Computed values

According to HSE06, monoclinic Li$_4$O$_6$PtTi in C2, no. 5 has a calculated band gap of 4.0 eV. According to HSE06, tetragonal GdSbTe in P4/nmm, no. 129 has a calculated band gap of 0.0 eV. At the HSE06 level, orthorhombic Br$_6$NaO$_2$W$_2$ in Imm2, no. 44 shows a calculated band gap of 0.0 eV. According to HSE06, tetragonal Ag$_2$LiPSe$_4$ in I$\bar{4}$, no. 82 has a calculated band gap of 1.9 eV. At the HSE06 level, Ba3In2WO9 in Immm shows a calculated band gap of 3.8 eV. According to HSE06, cubic Fr$_2$GdI$_6$Li in Fm$\bar{3}$m, no. 225 has a calculated band gap of 3.8 eV. At the r2SCAN level, orthorhombic dichromium boride (Cr$_2$B) in Fddd, no. 70 shows a calculated band gap of 0.0 eV. In the lab, Cr2B (Fddd) shows a band gap of 0 eV (a metal, no gap). At the HSE06 level, monoclinic F$_4$LiSnTl in P2$_1$/m, no. 11 shows a calculated band gap of 3.7 eV. According to HSE06, monoclinic Ba$_2$PPd in P2$_1$/m, no. 11 has a calculated band gap of 0.0 eV. According to r2SCAN, tetragonal BaGa$_2$Zn$_2$ in P4/nmm, no. 129 has a calculated band gap of 0.0 eV. At the r2SCAN level, NaLiGa2Si4O12 in C2 shows a calculated band gap of 5.3 eV. According to r2SCAN, Y4GeAsSe2 in P2/m has a calculated band gap of 0.0 eV. At the HSE06 level, trigonal Cs$_3$O$_8$ScV$_2$ in P$\bar{3}$m1, no. 164 shows a calculated band gap of 4.7 eV. According to HSE06, trigonal Br$_6$CoHf in P$\bar{3}$1c, no. 163 has a calculated band gap of 3.6 eV. At the r2SCAN level, Mn2SnS4 in Fd-3m shows a calculated band gap of 0.0 eV. According to HSE06, orthorhombic AlCCo$_2$Y in Cmcm, no. 63 has a calculated band gap of 0.0 eV. At the HSE06 level, orthorhombic MnScSn$_2$Te$_5$ in Cmc2$_1$, no. 36 shows a calculated band gap of 0.0 eV. At the HSE06 level, tetragonal NiPd$_3$S$_4$ in P4$_2$/m, no. 84 shows a calculated band gap of 1.1 eV. At the HSE06 level, monoclinic Am$_2$B$_2$CaO$_6$ in C2/m, no. 12 shows a calculated band gap of 1.0 eV. According to r2SCAN+U, orthorhombic Mo$_2$O$_8$U in Pban, no. 50 has a calculated band gap of 1.1 eV. According to HSE06, rhombohedral Bi$_2$CNb$_2$ in R$\bar{3}$m, no. 166 has a calculated band gap of 0.0 eV. At the HSE06 level, orthorhombic Ca$_3$O$_7$Zr$_2$ in Cmcm, no. 63 shows a calculated band gap of 5.0 eV. At the HSE06 level, monoclinic AgLaSe$_4$Sn$_2$ in P2/m, no. 10 shows a calculated band gap of 1.1 eV. At the HSE06 level, monoclinic Br$_5$NpTl in C2/c, no. 15 shows a calculated band gap of 2.5 eV.